Simulation summary

compound	space group	case	functional	cell volume per atom [Å^3/atom]	measured
PbCdCl4	P4/mmm	-	GGA-PBE	26.5	-
Cu1 Sb2 Si1	P4/mmm, #123	at 4 GPa	GGA-PBE	19.8	-
As1 Cu1 O2	P2_1/m, #11	at 4 GPa	PET-OMAD-S (machine-learned potential)	11.7	-
Pt1 S1 Te1	P3m1, #156	at 0.5 GPa	vdW-DF-cx	20.6	-
BiGaO3	R3c	-0.75% biaxial strain in the (0001) plane	PET-OMAD-S (machine-learned potential)	11.9	-
Ba1 Mn2 O6 Sr1	P-6m2, #187	no spin	GGA-PBE	13.0	-
CsLuZr2O6	Amm2	at 1.5 GPa	MACE-MPA-0+D3(BJ) (machine-learned potential)	14.8	-
In1 O4 Sc1 Zn1	R3m, #160	-1% biaxial strain in the (0001) plane	LDA	12.1	-
ScIn2AlN4	P4mm	+0.8% uniaxial strain along [110]	GGA-PBE	11.7	-
arsenic(III) selenide	C2/m, #12	-	PBE+D3(BJ)	22.9	volume = 23.13 Å³/atom (diffraction)
Ga1 N6 Sc5	P-3m1, #164	-	MACE-MPA-0 (machine-learned potential)	11.2	-
Ga1 Se1 Te1 Tl1	R3m, #160	-	PBE+D3(BJ)	30.0	-
C1 Cr1 Nb1	P2/m, #10	-	PET-OMat-S (machine-learned potential)	12.0	-
cubic SrVO3	Pm-3m	no spin	GGA-PBE	11.5	SrVO3 (Pm-3m): volume = 11.33 Å³/atom (diffraction)
O8 Si2 Sn1 Zr1	Immm, #71	-	rigid-ion Morse (force field)	10.3	-
Co1 Mn2 O3	Immm, #71	-2.4% biaxial strain in the (001) plane	rigid-ion Morse (force field)	10.2	-
delta-niobium mononitride	-	-	LDA	10.2	volume = 10.50 Å³/atom (diffraction)
As1 H1 Te3	R-3, #148	at 2 GPa	PBE+D3(BJ)	21.9	-
Mo1 Si4 W1	Cmme, #67	-1% biaxial strain in the (010) plane	GGA-PBEsol	13.2	-
cubic yttrium(III) oxide	-	-3% biaxial strain in the (001) plane	GGA-PBEsol	14.2	unstrained Y2O3 (Ia-3): volume = 14.89 Å³/atom (diffraction)
Ni1 Pt1	Pm-3m, #221	at 1.5 GPa	GGA-PBE	13.3	-
Ge1 Si1 Ta2	Pmmm, #47	-	MACE-MPA-0 (machine-learned potential)	16.3	-
AuCu3-type ThSn3	Pm-3m, #221	-	r2SCAN+SOC	26.7	volume = 26.31 Å³/atom (diffraction)
C2 Ga2 Mg1	P-6m2, #187	-	GGA-PBE	14.1	-